DFT results

Meep, on r²SCAN run on Pt₃Nd₂P (space group Fmmm) finished: wire grid's extinction ratio at 365 nm = 25.2 dB, wire grid's transmittance at 365 nm = 65 %
Meep, on r²SCAN+rVV10 run on MnTi₃ (space group Fm3̄m) finished: wire-grid extinction ratio at 365 nm = 43.1 dB, wire-grid transmittance at 365 nm = 62 %
DFT (r2SCAN) run on Mn₂Tl₃F₇ (space group I4/mmm) finished: formation energy = -2.44 eV per atom
DFT (r2SCAN) run on Cd₇Rb₃ (space group Cmmm) finished: shear modulus = 8 GPa, Young's modulus = 21 GPa
DFT (r2SCAN) run on Ho7S8 (space group Fm-3m) finished: volume = 21.8 Å³ per atom
AMSET without the carriers' screening of phonons (r²SCAN's bands fitted to HSE06's, with spin-orbit coupling) run on ZnAl2GeN4 (space group I-42m) finished: mobility of electrons at 300 K by AMSET = 881 cm²/(V s), peak power factor with electrons at 300 K by AMSET = 5.3 μW/(cm K²), Seebeck coefficient with 10¹⁹ electrons per cm³ at 300 K by AMSET = -128 μV/K, peak figure of merit with electrons at 300 K for an assumed lattice = 0.16, mobility of electrons at 300 K by AMSET along the second-best axis = 950 cm²/(V s), rate at which polar phonons scatter electrons in the pure crystal at 300 K = 5.3 per ps
DFT (r2SCAN) run on 2H-silicon carbide finished: formation energy = -0.29 eV per atom; vs lab value: SiC (phase not stated): formation enthalpy -66.2 kJ/mol, or -0.343 eV/atom (298 K)
DFT (r2SCAN) run on NiMn₃Hf₂ (space group P6₃/mmc) finished: magnetic moment = 1.31 μB per atom
DFT (r2SCAN) run on Al₂BeSiN₄ (space group Pc) finished: formation energy = -1.50 eV per atom
r²SCAN+rVV10 run on Au₃Rb₃P₂ (space group R3̄m) finished: formation energy = -0.55 eV per atom
DFT (r2SCAN) run on orthorhombic LaScO3 (space group Pnma) finished: volume = 13.3 Å³ per atom; vs lab value: volume 13.31 Å³/atom (diffraction)
DFT (r2SCAN) run on lithium borocarbide (LiBC) (space group P6₃/mmc) finished: magnetic moment = 0.00 μB per atom
DFT (r2SCAN) run on indium disilicate (In₂Si₂O₇) (space group P2₁/c) finished: density = 5.06 g/cm³, energy above competing phases = -21 meV/atom, cohesive energy = 5.60 eV/atom; vs lab value: In2Si2O7 (C2/m): density 5112 kg/m³
r²SCAN+rVV10 run on Dy5Ni2In4 (space group Pbam) finished: ratio of the second-greatest to the greatest of the three principal plasma energies = 0.60, share of sunlight that a flat surface absorbs = 44 %, transmittance of daylight through a film 200 nm thick = 0.00 %, plasmonic quality −ε1/ε2 at 555 nm = 0.00, reflectance at 555 nm = 52 %, contrast of the reflectance between polarisations at 555 nm = 2 points
the bands' velocities (r²SCAN, with PBEsol's spin-orbit correction) run on ZnIr₃ (space group Imm2) finished: plasma energy in r2SCAN = 5.16 eV
Boltzmann equation in the hybrid HSE06 run on MnWO4 (space group P2/c), temperature: 300 (remark: without scattering by spins) finished: mean lattice thermal conductivity at 300 K by the Boltzmann equation in HSE06 = 4.39 W/(m K), lattice thermal conductivity in its worst direction at 300 K by the Boltzmann equation in HSE06 = 2.67 W/(m K), ratio of the best direction's lattice thermal conductivity to the worst's at 300 K by the Boltzmann equation in HSE06 = 2.40
DFT (r2SCAN) run on Mn2Ni (space group Immm) finished: volume = 13.1 Å³ per atom
DFT (r2SCAN) run on AlGaP₂ (space group P4̄m2), temperature: 300, grain: 2 finished: lattice thermal conductivity along c at 300 K by the Boltzmann equation in r2SCAN = 43.33 W/(m K)
AMSET without the carriers' screening of phonons (r²SCAN's bands fitted to HSE06's, with spin-orbit coupling) run on Cu₂SiSe₃ (space group Cc), temperature: 600, bands: hse06, carriers: holes, doping: 19 finished: mobility of holes at 600 K by AMSET = 53 cm²/(V s), mobility of holes at 600 K by AMSET along the second-best axis = 24 cm²/(V s), share of polar phonons in the pure crystal's scattering of holes at 600 K = 90 %, rate at which polar phonons scatter holes in the pure crystal at 600 K = 44.1 per ps, mobility with 10¹⁹ holes per cm³ at 600 K by AMSET = 34 cm²/(V s), conductivity with 10¹⁹ holes per cm³ at 600 K by AMSET = 55 S/cm
hybrid DFT (HSE06) run on ilmenite-type zinc metagermanate finished: calculated least direct gap = 4.56 eV
DFT (r2SCAN) run on Ag₂CaSi₂(1 1 2) surface (space group I4/mmm) finished: surface energy = 0.94 J/m²
DFT (r2SCAN) run on AlZn₂LiSe₄ (space group I4̄2m) finished: lattice thermal conductivity in its best direction at 300 K by the Boltzmann equation in r2SCAN = 11.46 W/(m K), rise in the lattice thermal conductivity in r2SCAN at 300 K with one isotope of each element = 5.31 %
r²SCAN+U run on Ruddlesden-Popper Fe₂Sr₃O₆ (space group I4/mmm) finished: largest atomic moment = 3.73 μB, magnetisation = 0.00 T, lead of parallel spins over the best other order = -202.5 meV per magnetic atom
DFT (r2SCAN) run on Cr3Si-type Nb₃Si finished: density = 7.69 g/cm³, energy above competing phases = 84 meV/atom, cohesive energy = 6.40 eV/atom, states at Fermi level = 1.30 per eV per atom; vs lab value: Nb3Si (hexagonal): density 7.8 g/cm³